crystal, space group, case, method, remark, result, lab value
zinc sulphide, -, "slab cut parallel to the (10-10) plane, ≈10 Å thick, S → Se substitution at the outermost S sites", DFT (PBEsol), -, ionization potential 5.48 eV, -
TaNb2Al9, Immm, "(001) surface, 17.2 Å film", WC, -, D(E) averaged from about 0.2 eV below to about 0.2 eV above EF 0.336 states/eV per atom, -
WMo3Se2Te6, P3m1, "Bi substituting for Mo (site 1 of 3), 1 in 9", rVV10, "doubtful: the moment doesn't fit the electron count, so bands are partly filled on this k-mesh", net magnetic moment of the simulation cell (spin only) 0.501 μB; largest on-site spin moment 0.187 μB, -
monoclinic ordered In0.4Al0.6P, No. 8, "neutral vacancy on the P sublattice (V_{P}) (site 4 of 5), 30-atom supercell, elemental reference states", DFT (PBE), doubtful: it includes the strain energy of another functional's geometry, defect formation enthalpy ΔHf 1.94 eV, -
monoclinic MoO16V4W, No. 5, -, DFT (r2SCAN), -, mass per unit volume 4.319 g/cc; ⟨dNN⟩ 1.734 Å; lattice constant a 7.346 Å; length of lattice vector b 8.046 Å; unit-cell edge length c 9.795 Å; angle β between the conventional lattice vectors a and c 100.8 degrees, -
monoclinic NbSi4Ti, No. 11, -, SevenNet-0 (machine-learned potential), -, lowest zone-centre optic mode frequency (negative when imaginary) 76.00 1/cm, -
orthorhombic AsGaMo, No. 42, "(110) biaxial strain, ε∥ = +0.8%", DFT (PBEsol), -, D(E) averaged from about 0.4 eV below to about 0.4 eV above EF 0.277 states/eV per atom, -
rhombohedral GdKO2, No. 166, "(11-20) surface plane, 7.0-Å-thick slab", DFT (PBEsol), -, total magnetic moment per atom 1.75 μ_B/atom, -
CrGeTe3, -, two-dimensional structure, SCAN, -, total magnetic moment per atom 0.60 μ_B/atom, -
monoclinic ordered Ga0.25Al0.75, No. 11, "(100) surface plane, 19.9-Å-thick slab", DFT (PBEsol), -, work function Φ 4.11 eV, -
orthorhombic CdMgS4Se2Zn4, No. 21, -, DFT (PBE), -, volume per atom 22.7 Å^3/atom, -
rhombohedral Cd3S2Se2Zn, No. 160, "(11-20) surface plane, 10.3-Å-thick slab", DFT (PBEsol), -, ⟨dNN⟩ 2.461 Å; film thickness measured between the outermost atomic centers 9.103 Å; shortest interatomic distance 2.250 Å, -
Hf2CN, R-3m, "Zr substituting for Hf (next to 6 C), under -0.5% of biaxial strain in the (0001) plane ({111} on the underlying cubic axes), 6.25% Zr", DFT (PBEsol), -, D(E) averaged from about 0.4 eV below to about 0.4 eV above EF 0.235 states/eV per atom, -
rock salt scandium monosulfide, No. 225, -, DFT (LDA), doubtful: it includes the strain energy of another functional's geometry, enthalpy of formation -2.14 eV atom⁻¹, "formation enthalpy = -413 kJ/mol (NaCl type, 298 K)"
CrB-type calcium monosilicide, No. 63, -, DFT (PBEsol), -, lattice constant a 4.481 Å; length of lattice vector b 10.65 Å; unit-cell edge length c 3.867 Å; mass per unit volume 2.453 g/cc; ⟨dNN⟩ 2.742 Å; shortest interatomic distance 2.431 Å, "a = 4.59, b = 10.795, c = 3.91 Å (diffraction, on the paper's own axes), density = 2.39 g/cm³"
tetragonal zinc(II) oxide, No. 139, "(001) biaxial strain, ε∥ = -0.8%", DFT (r2SCAN), -, calculated largest gap near EF 1.502 eV; calculated ε(lowest unoccupied) − ε(highest occupied) 1.502 eV, unstrained ZnO (phase not stated): band gap = 3.2 eV (near room temperature)
orthorhombic Ge2Si2TaTi, No. 22, "(110) surface plane, 8.5-Å-thick slab", DFT (PBEsol), -, work function Φ 4.25 eV, -
ScGaAl2P4, Pm, -, PET-OMat-S+D3(BJ) (machine-learned potential), -, volume per atom 21.4 Å^3/atom, -
orthorhombic AsIn6P4Sb, No. 21, -, DFT (PBEsol), -, Voigt–Reuss–Hill shear modulus 27.84 GPa; isotropic Young's modulus in the Voigt–Reuss–Hill (VRH) scheme 72.18 GPa; frequency of the highest optical mode at Γ in the computed cell 315.7 1/cm; energy relative to the composition-weighted average of In3P2As and In3P2Sb in their I-4m2 forms 2.379 meV/atom; Poisson's ratio (Hill) 0.297; empirical-model Hv 4.203 GPa, -
orthorhombic distrontium cuprate, No. 71, "(001) surface plane, 12.5-Å-thick slab", SevenNet-l3i5 (machine-learned potential), -, surface energy σ 0.59 J m-2, -
tetragonal ordered Ba0.5Sr0.5O, No. 123, "(110) surface plane, 10.9-Å-thick slab", HSE06@PBE, -, calculated VBM–CBM gap 3.28 eV, -
monoclinic GeHfN4Si, No. 9, -, DFT (PBEsol), -, mass per unit volume 6.985 g/cc; ⟨dNN⟩ 1.796 Å; lattice constant a 7.079 Å; length of lattice vector b 10.14 Å; unit-cell edge length c 5.651 Å; angle β between the conventional lattice vectors a and c 128.2 degrees, -
NaBiSSe, R3m, "(11-20) surface, 6.1 Å film", DFT (PBEsol), -, ionization potential 4.67 eV, -
orthorhombic N3Sc2Y, No. 71, "(010) surface plane, 4.6-Å-thick slab", DFT (PBEsol), -, ionization potential 3.13 eV, -
orthorhombic Ba2Na3P3Sr, No. 38, -, PBE+D3, doubtful: the cell isn't fully relaxed, directionally averaged hole effective mass (harmonic mean) 0.294 m_e; energy relative to the composition-weighted average of NaSrP and NaBaP in their P-62m forms 1.769 meV/atom, -
β-tin(II) fluoride, No. 19, "(001) surface plane, 16.5-Å-thick slab", DFT (PBEsol), -, ionization potential 5.69 eV, -
rhombohedral bismuth(III) telluride, No. 166, -, PBE+D3(BJ), -, volume per atom 33.6 Å^3/atom, volume = 33.95 Å³/atom (diffraction)
WSSe, R3m, -, PBE+D3(BJ), -, volume per atom 18.6 Å^3/atom, -
rhombohedral ordered In0.5Al0.5Sb, No. 160, "(11-20) surface plane, 9.1-Å-thick slab", HSE06@PBE, -, calculated VBM–CBM gap 1.35 eV, -
orthorhombic Hf2NbZn6Zr3, No. 35, -, SevenNet-0 (machine-learned potential), -, bulk modulus K 72 GPa, -
diamond-cubic Ge, Fd-3m, "(110) surface, 4.0 Å film, hydrogen-capped", SCAN, doubtful: it includes the strain energy of another functional's geometry, surface energy γ relative to the bulk crystal and gas-phase H2 0.361 J m-2, -
trigonal GaInPSb, No. 156, "(11-20) surface plane, 4.2-Å-thick slab", DFT (PBE), -, calculated VBM–CBM gap 1.40 eV, -